Compound; Space group; System; Method; Remark; Result; experiment
Mn3LuSr2O7; Pmmm; -; r2SCAN; -; total magnetic moment per atom 0.96 μB per atom; -
Ti2ZrN3; P2/m; ε_[010] = +1.2%, uniaxial; PBEsol; -; V/N 10.3 Å³ per atom; -
Ga7AlP8; P-4m2; -2.4% biaxial strain in the (001) plane; r²SCAN+D3(BJ); -; electron effective mass 0.32 m_e; -
ZrSn3S8; -; sheet, -1.2% biaxial strain in its plane; HSE06; -; calculated direct gap Eg,dir 2.119 eV; -
magnesium sulfide; P3m1; ε_biax = +1% in the (0001) plane; PET-OMat-S+D3(BJ) (machine-learned potential); -; V/N 22.5 Å³ per atom; unstrained MgS (Fm-3m): volume 17.61 Å³/atom (diffraction)
CdI2; -; sheet; PBEsol; -; hole eff. mass (directional harmonic avg.) 0.719 m_e; -
copper(I) sulfide; Pn-3m; ε_biax = -3% in the (001) plane; r2SCAN; -; V/N 19.6 Å³ per atom; unstrained Cu2S (P43212): volume 15.02 Å³/atom (diffraction)
Zn2SeTe; R3m; +1% uniaxial strain along [0001]; r2SCAN; -; calculated Eg 1.01 eV; unstrained ZnSe0.5Te0.5 (alloy, F-43m): band gap 2.3 eV
Si2CGe; Pmn21; ε_biax = -0.75% in the (001) plane; PBE; -; N(E) within ~0.2 eV of EF 0.172 states/eV per atom; -
Ru5Nb2Ta2Ti; P4/mmm; under 5 GPa; LDA; -; N(E) within ~0.2 eV of EF 0.896 states/eV per atom; -
SbAlSe2Te; -; ultrathin sheet, same cell size and shape as SbGaSe2Te; PBEsol; -; WF 5.25 eV; -
Sn2ZrHfSe8; -; ultrathin sheet; r2SCAN; -; hole eff. mass (directional harmonic avg.) 0.291 m_e; -
CsCl-type ruthenium aluminide; -; -; PBE+SOC; -; N(E) within ~0.2 eV of EF 0.747 states/eV per atom; -
MoNbN2; P-3m1; -; PBEsol; -; N(E) within ~0.2 eV of EF 0.401 states/eV per atom; -
GaRu2EuAs; I4mm; -; MACE-MPA-0 (machine-learned potential); -; "arithmetic mean of the Voigt and Reuss shear moduli 47.71 GPa; VRH Young's modulus 122.5 GPa; single-crystal elastic constant C11 148.5 GPa; single-crystal elastic constant C12 67.78 GPa; single-crystal elastic constant C13 69.09 GPa; single-crystal elastic constant C33 141.6 GPa"; -
In2NAs; R3m; -; r2SCAN; -; N(E) within ~0.2 eV of EF 0.159 states/eV per atom; -
ScInSi2O7; C2; -; PBE0; -; calculated direct gap Eg,dir 6.216 eV; -
Ni3MgO4; R-3m; -; PET-OMat-S (machine-learned potential); -; V/N 9.5 Å³ per atom; -
GaInSe2; P3m1; -; LDA; doubtful: it includes the strain energy of another functional's geometry; E_form -0.48 eV atom⁻¹; -
cubic perovskite calcium hafnate; -; -; PBE; -; "D_calc 6.412 g/cm^3; average nearest-neighbor distance 2.221 Å; unit-cell parameter a 4.102 Å; average distance from the Hf site to its 6 nearest neighbors 2.051 Å"; -
LuNi2B2C; I4/mmm; -1.5% biaxial strain in the (001) plane; PBEsol; -; "N(E) within ~0.2 eV of EF 0.473 states/eV per atom; strain energy 5.452 meV per atom; average in-plane normal stress (+ tensile, − compressive) -5.969 GPa"; -
Heusler Ni2MnSn; Fm-3m; +1.6% biaxial strain in the (111) plane; LDA; -; total magnetic moment per atom 0.93 μB per atom; unstrained Ni2MnSn (Fm-3m): saturation moment per atom 1.02 μB
Nb3VC3Si; P3m1; -; PET-OMAD-S (machine-learned potential); -; bulk modulus B 227 GPa; -
B2NP; Pmm2; -; PBE; doubtful; hole eff. mass (directional harmonic avg.) 0.470 m_e; -